formula & symmetry & system & measured & theory & remark & formation energy [eV/atom] \\
\hline
Ag3PSe4 & Pmn2_1 & - & - & DFT-PBEsol & - & -0.1 \\
Zn2BaSb2 & P-3m1 & - & - & rMS-RPBEl & doubtful: it includes the strain energy of another functional's geometry & -0.5 \\
BiNi2Sc2Sb & R3m & - & - & PET-OMat-S (machine-learned potential) & - & -0.7 \\
MnGeTe3 & R-3 & - & - & hybrid DFT (HSE06) & doubtful: it includes the strain energy of another functional's geometry & -0.3 \\
TeAsCl & P6_3mc & 2D sheet, layer number N = 1 & - & rVV10 & - & -0.3 \\
RhMn4La2B4 & Fmmm & - & - & DFT (r2SCAN) & - & -0.3 \\
W6NbCN6 & P3m1 & - & - & vdW-DF-cx & doubtful: it includes the strain energy of another functional's geometry & -0.6 \\
PtCo3Rh & R3m & - & - & MACE-MPA-0 (machine-learned potential) & - & 0.1 \\
InSiO3 & P-31m & - & - & DFT-PBEsol & - & -2.0 \\
Ga5AlCu4Sc2 & Cmmm & - & - & mBEEF & doubtful: it includes the strain energy of another functional's geometry & -0.4 \\
Zr3Pd2Pt2As4 & Fmm2 & - & - & AM05 & doubtful: it includes the strain energy of another functional's geometry & -0.7 \\
Ta4SrO11 & P6_322 & - & - & r2SCAN+rVV10 & - & -3.3 \\
InAgTe2 & Pna2_1 & - & InAgTe2 (I-42d): formation enthalpy = -115.1 kJ/mol (powder, 298 K, solid-state EMF at 420-489 K) & MACE-MPA-0 (machine-learned potential) & - & -0.3 \\
Ni4Co5Mn & Pmmm & - & - & SevenNet-0 (machine-learned potential) & - & 0.0 \\
Sn2ZnLu & P4/nmm & - & - & DFT-PBEsol & - & -0.4 \\
MnCoZn2 & I4/mmm & - & - & DFT (LDA) & doubtful: it includes the strain energy of another functional's geometry & 0.0 \\
ZnMgGeO4 & Imma & - & - & vdW-DF-C09 & - & -2.1 \\
Mn4UP2 & P4_2/mnm & - & - & MACE-MPA-0 (machine-learned potential) & - & -0.6 \\
In2PSb & P-3m1 & - & - & DFT (r2SCAN) & - & -0.1 \\
Al2Ga3N2Sb3 & Cm & - & - & DFT (LDA) & doubtful: it includes the strain energy of another functional's geometry & -0.3 \\
CuNa2CsS2 & I4/mmm & - & - & DFT-PBEsol & - & -0.9 \\
In3Ga5Al2P6As4 & C2 & - & - & DFT (r2SCAN) & - & -0.5 \\
MgNiPd3Ag4 & Imm2 & - & - & DFT (r2SCAN) & doubtful: a missing or small moment may come from starting with too little spin, or none & -0.1 \\
KAgReBr5Cl & P1 & - & - & DFT (r2SCAN) & - & -0.9 \\
CuZn3Mg2Sr2Si4 & Cm & - & - & hybrid DFT (HSE06) & - & -0.3 \\
Ga3PtNb2 & P6_3/mmc & - & - & r2SCAN+rVV10+SOC & doubtful: it includes the strain energy of another functional's geometry & -0.6 \\
NaLi3PtO4 & Cm & - & - & MACE-MPA-0 (machine-learned potential) & - & -1.5 \\
Zn3SSe2 & I-4m2 & - & - & r2SCAN+D4 & doubtful: it includes the strain energy of another functional's geometry & -0.9 \\
Hg4CdS2Se3 & Imm2 & - & - & SOGGA & doubtful: it includes the strain energy of another functional's geometry & -0.2 \\
CaBiSbO4 & Cm & - & - & mBEEF & - & -1.9 \\
Bi3AsS6 & Cmc2_1 & - & - & DFT (LDA) & doubtful: it includes the strain energy of another functional's geometry & -0.3 \\
Zr4IrRhCo2 & Amm2 & - & - & MACE-MPA-0 (machine-learned potential) & - & -0.5 \\